Compound  Case  Method  Calculated energy gap [eV]  expt.
cubic AlP  +1% biaxial strain in the (111) plane  HSE06@PBE  2.25  unstrained AlP (F-43m): band gap 2.45 eV (300 K, indirect absorption edge)